Calculated properties

O substituting for C in Zr2CN in R-3m (1 in 7) was studied in SevenNet-0 (machine-learned potential), where its substitutional energy equals -3.38 eV.

Within DFT-LDA, wurtzite GaAs is found to have a calculated minimum direct band gap of 0.161 eV. Experiment gives GaAs (cubic, F-43m) a band gap of 1.42 eV (direct).

The (010) surface of Hg2ZnTe3 in Imm2 (6.7 Å film) was studied in DFT (PBEsol), where its E_vac − E_VBM equals 4.98 eV.

Within SCAN, Al4As2PSb in #6 is found to have a hole effective mass (harmonic mean over directions) of 0.256 mₑ.

Within DFT (PBEsol), the (010) surface of CoNiGeSi in #31 (5.3 Å thin film) is found to have a N(E) within ~0.2 eV of E_F of 1.060 states/eV per atom.

Within PBE+U, the (001) surface of rock-salt MnO in #225 (10.8 Å thin film) (remark: not the ground state) is found to have a total magnetic moment per atom of 2.50 μB/atom.

A 2D form of PdSeO3 in #11 (1L nanosheet) was studied in optB88-vdW, where its hole effective mass (harmonic mean over directions) equals 1.984 mₑ.

GaAlTe2 in #156 was studied in PBE+D3(BJ), where its bulk modulus K equals 26 GPa.

Within DFT (PBEsol), the (010) surface of CoCuSi2 in #26 (5.7 Å thin film) is found to have an E_surf of 1.86 J m⁻².

Within DFT (PBE), the (11-20) surface of MgGeN2 in R-3m (7.4 Å film) is found to have a calculated minimum direct band gap of 0.335 eV. In experiments on MgGeN2 (Pna21), the band gap is 4.28 eV (film, optical transmittance).

Within SevenNet-0 (machine-learned potential), the F_O defect (next to 4 Mg and 2 Zn) in MgZnO2 in #123 (sublattice concentration 1/16) is found to have a substitutional energy of 0.98 eV.

NaScSTe in #160 was studied in DFT (PBEsol), where its hole effective mass (harmonic mean over directions) equals 0.309 mₑ, its G_H equals 28.57 GPa, its Young's modulus E in the Hill approximation equals 70.82 GPa, its elastic modulus C11 equals 97.47 GPa and its elastic modulus C12 equals 26.46 GPa.